| Crystal | Space group | Method | Volume [Å³ per atom] | expt. |
|---|---|---|---|---|
| BeO2V | P3m1 | r²SCAN+U | 8.7 | - |
| AuCl10Cs4Sb | P4/mmm | r²SCAN+rVV10 | 33.2 | - |
| AgF4MoO2 | P-1 | DFT-HSE06 | 17.2 | - |
| F6LiV2 | R3 | r²SCAN+U | 11.7 | - |
| K2PtS2 | Immm | DFT-r2SCAN | 24.2 | volume 23.82 Å³/atom (diffraction) |
| Li2FeMoO6 | R3 | DFT-r2SCAN | 9.6 | - |
| N4Sc5 | R-3m | DFT-r2SCAN | 12.9 | - |
| BiNaSn2Sr5 | Imm2 | DFT-PBE | 42.4 | - |
| Dy2S2Te | P-3m1 | DFT-r2SCAN | 26.4 | - |
| Br2Cu4La5Os4 | P-3m1 | DFT-PBE | 25.9 | - |
| Ba2AcBiO6 | P21/c | DFT-r2SCAN | 17.7 | - |
| vacancy-ordered double perovskite Br6HfRb2 | - | r²SCAN+rVV10 | 32.8 | - |
| B2BeO4 | I-4 | DFT-PBE | 7.1 | - |
| MnTaV | Imma | DFT-PBEsol | 13.7 | - |
| Mg2Nb | P4/nmm | DFT-r2SCAN | 20.9 | - |
| SrAgSb | P-6m2 | DFT-r2SCAN | 29.3 | SrAgSb (P63/mmc): volume 27.93 Å³/atom (diffraction) |
| Bi2Mg2O9Ti2 | Pbam | DFT-r2SCAN | 13.9 | - |
| Mn4Nd6O7P4 | P-4m2 | DFT-r2SCAN | 17.6 | - |
| CoCsFeO4 | R3 | DFT-HSE06 | 19.8 | - |
| CrGaO3 | R3c | DFT-PBE | 10.0 | - |
| Ge6Ir6Lu5 | Im-3m | DFT-r2SCAN | 17.9 | - |
| GeLi2O5V | P4/nmm | DFT-PBEsol | 10.6 | - |
| CuAu-type InMg | - | DFT-PBE | 23.6 | volume 23.03 Å³/atom (diffraction) |
| RbAgB2Se4 | P2/m | r²SCAN+rVV10 | 24.9 | - |